Simulation summary

cubic BaZrO3, ε_biax = +2% in the (111) plane by PBE => lowest optical phonon at the zone centre (negative if imaginary) 62.57 cm⁻¹, mean electronic relative permittivity 4.884, long-wavelength refractive index (mean over directions) 2.210, birefringence (extraordinary less ordinary index) -0.024 [experiment: unstrained BaZrO3 (Pm-3m): electronic permittivity = 4]
SbSeS [C2/m], at 0.5 GPa by revPBE+D3(BJ) => volume 23.2 Å³ per atom
FeO [R-3m] by PBEsol => volume 9.2 Å³ per atom [experiment: volume = 10.07 Å³/atom (8 K, diffraction)]
YLuTa2O8 [P2] by PBE => formation energy -3.29 eV per atom